Calculated properties

[DFT-HSE06] MnNiO6Tb2 [P2_1/c]: bulk modulus in HSE06 = 196 GPa, shear modulus in HSE06 = 94 GPa, Young's modulus in HSE06 = 243 GPa
[DFT-HSE06] Hg2SeS [P3m1]: bulk modulus in HSE06 = 54 GPa, shear modulus in HSE06 = 17 GPa, Young's modulus in HSE06 = 45 GPa
[DFT-HSE06] calcite-type BInO3: bulk modulus in HSE06 = 174 GPa, shear modulus in HSE06 = 78 GPa, Young's modulus in HSE06 = 203 GPa; vs observed: bulk modulus 158 GPa (synchrotron powder XRD in a diamond anvil cell at room temperature)
[DFT-HSE06] Cd4SeS3 [P-43m]: bulk modulus in HSE06 = 57 GPa, shear modulus in HSE06 = 18 GPa, Young's modulus in HSE06 = 49 GPa
[DFT-HSE06] AlGaTe4Zn [I-4]: bulk modulus in HSE06 = 32 GPa, shear modulus in HSE06 = 21 GPa, Young's modulus in HSE06 = 52 GPa
[DFT-HSE06] KCuO2 [Cmcm]: bulk modulus in HSE06 = 39 GPa, shear modulus in HSE06 = 20 GPa, Young's modulus in HSE06 = 50 GPa
[HSE06+D3] ikunolite (Bi4S3) [R-3m] (remark: relaxed again to a c axis 11% shorter than its try's): bulk modulus in HSE06 = 48 GPa, shear modulus in HSE06 = 23 GPa, Young's modulus in HSE06 = 60 GPa
[DFT-HSE06] BiO4Sc [P2/c]: bulk modulus in HSE06 = 158 GPa, shear modulus in HSE06 = 73 GPa, Young's modulus in HSE06 = 191 GPa
[DFT-HSE06] Zn4SeS3 [P-43m]: bulk modulus in HSE06 = 71 GPa, shear modulus in HSE06 = 33 GPa, Young's modulus in HSE06 = 86 GPa
[DFT-HSE06] BO3Tl3 [P6_3/m]: bulk modulus in HSE06 = 22 GPa, shear modulus in HSE06 = 12 GPa, Young's modulus in HSE06 = 30 GPa
[DFT-HSE06] wurtzite-derived MoN4Zn3: bulk modulus in HSE06 = 156 GPa, shear modulus in HSE06 = 66 GPa, Young's modulus in HSE06 = 175 GPa
[DFT-HSE06] KTaO3 [Pm-3m]: bulk modulus in HSE06 = 212 GPa, shear modulus in HSE06 = 137 GPa, Young's modulus in HSE06 = 338 GPa; vs observed: bulk modulus 235 GPa (cubic perovskite, adiabatic), shear modulus 124 GPa, Young's modulus 316 GPa
[DFT-HSE06] MgHg2Se3 [Imm2]: bulk modulus in HSE06 = 50 GPa, shear modulus in HSE06 = 17 GPa, Young's modulus in HSE06 = 45 GPa
[DFT-HSE06] ZnGa2GeN4 [I-42m]: bulk modulus in HSE06 = 194 GPa, shear modulus in HSE06 = 110 GPa, Young's modulus in HSE06 = 277 GPa
[DFT-HSE06] C2NbTi3 [R-3m]: bulk modulus in HSE06 = 168 GPa, shear modulus in HSE06 = 41 GPa, Young's modulus in HSE06 = 115 GPa
[DFT-HSE06] Mo2O3 [R-3c]: bulk modulus in HSE06 = 312 GPa, shear modulus in HSE06 = 187 GPa, Young's modulus in HSE06 = 467 GPa